Calculated properties

Crystal & Symmetry & System & Functional & Cell volume per atom [Å^3/atom] & observed \\
\hline
AuClCs₂ & #63 & (001) biaxial strain, ε = +2.4% & r2SCAN & 43.3 & - \\
As₂BaO₁₁Ta₂ & #166 & (112̄0) biaxial strain, ε = -2.4% & PET-MAD-S 1.6 (machine-learned potential) & 15.0 & - \\
InS₃Sb & #36 & uniaxial strain ∥ [010]: -1.2% & r2SCAN+D3(BJ) & 23.5 & - \\
CuTi₃ & #139 & - & OFR2 & 15.3 & CuTi3 (P4/mmm): volume 15.53 Å³/atom (diffraction) \\
Al3P2As & Imm2 & +1.6% biaxial strain in the (001) plane & r2SCAN & 21.6 & - \\
HfNb2WO10 & P4mm & - & r2SCAN+rVV10 & 14.2 & - \\
MgRh₅ & #189 & (0001) biaxial strain, ε = +1% & r2SCAN+D3(BJ) & 14.0 & - \\
Sn2Ge2SSe3 & R3m & - & HSE06 & 25.0 & - \\